First-principles data

With r²SCAN, we obtain for NaZrReH6 (P63mc) a theoretical smallest direct gap of 1.75 eV.
When HfMo2 (Fd-3m) is measured, the formation enthalpy is -19.2 kJ/mol (powder, high-temperature direct synthesis calorimetry). Calculations on MgCu2-type HfMo2 with r²SCAN yield a formation energy from the elements of -0.2 eV atom⁻¹.
With r²SCAN+rVV10, we obtain for Sr2NBr (R-3m) a pressure derivative of the average refractive index (dn/dP) of 6.64 10⁻³ per GPa, a maximum stress-optic constant C of 8.61 per TPa, a largest longitudinal-mode acousto-optic figure of merit of 2.40 10⁻¹⁵ s³/kg and a max. Brillouin FOM (n⁷p²/ρv) of 161.3 10⁻⁹ m² s/kg.
With r²SCAN, we obtain for orthorhombic Cd(OH)F (cadmium hydroxyfluoride) (Pmn2_1) a net magnetic moment μ of 0.0 Bohr magnetons per atom.
Calculations on rhombohedral Cs3Au3P2 (R-3m) with r²SCAN+rVV10 yield a mass density of 6.99 g/cm³ and an atomization energy per atom of 3.21 eV atom⁻¹.
With r²SCAN with spin-orbit coupling, we obtain for Au3Pb2Bi (P3m1) an average spin splitting at the Fermi level (r2SCAN) of 165 meV.
Calculations on Zr2Ir2SbAs (P-4m2) with HSE yield a theoretical smallest direct gap of 1.58 eV.
Calculations on cubic Pa3Ni3Sn4 (I-43d) with r²SCAN yield a mass density of 10.80 g/cm³, an E_compound − E_competing phases of -90 meV atom⁻¹, an atomization energy per atom of 5.13 eV atom⁻¹ and a DOS at EF of 1.05 per eV per atom.
With PBEsol with the coupling to phonons, we obtain for trigonal Nb3ReOs2 (P-3m1) an electronic specific heat coefficient γ of 32.65 mJ/(mol K²).
Calculations on CdGaSbS (R3m) (temperature: 300, grain: 50) with Boltzmann equation in PET-MAD (on a structure that the potential relaxed and DFT didn't) yield a mean phonon thermal conductivity κph at 300 K from the Peierls-Boltzmann equation with a learned interatomic potential of 11.10 W/m·K, a MLIP-BTE lattice thermal conductivity κL in the best-conducting direction at 300 K of 11.70 W/m·K, a lowest principal lattice thermal conductivity (LTC) at 300 K from a phonon BTE calculation with a machine learning potential (MLP) of 9.80 W/m·K, a highest-to-lowest directional ratio of lattice thermal conductivity κl at 300 K obtained by solving the BTE with a machine learning potential (MLP) of 1.20, an average lattice thermal conductivity without isotope scattering at 300 K from the Boltzmann transport equation with a machine-learned interatomic potential of 11.30 W/m·K and a mode-averaged relative phonon linewidth ⟨Γ/ω⟩ (MLFF + BTE, 300 K) of 1.1 %.
Calculations on Li2PdF (R-3m) with r²SCAN yield a mass density of 5.26 g/cm³, an E_compound − E_competing phases of 56 meV atom⁻¹ and a DOS at EF of 0.12 per eV per atom.
With r²SCAN+rVV10, for one domain at 0 K, we obtain for hexagonal Ba4OI3Cl3 (P6_3mc) an unsigned longitudinal piezoelectric modulus d in the c direction of 33.3 pC/N.